First-principles data

crystal & space group & case & theory & computed smallest direct gap [eV] & experimental value \\
\hline
O2Si & P6322 & - & revPBE & 6.398 & O2Si (P42/mnm): optical gap = 8.75 eV (single crystal, 290 K, optical absorption threshold) \\
ClHLi2O & Pnma & +1.2% biaxial strain in the (001) plane & HSE06@PBE & 6.937 & - \\
AgBrClNa & R3m & -0.75% biaxial strain in the (0001) plane & PBE+D3 & 2.368 & - \\
Al6As6BP & Imm2 & - & WC & 1.018 & - \\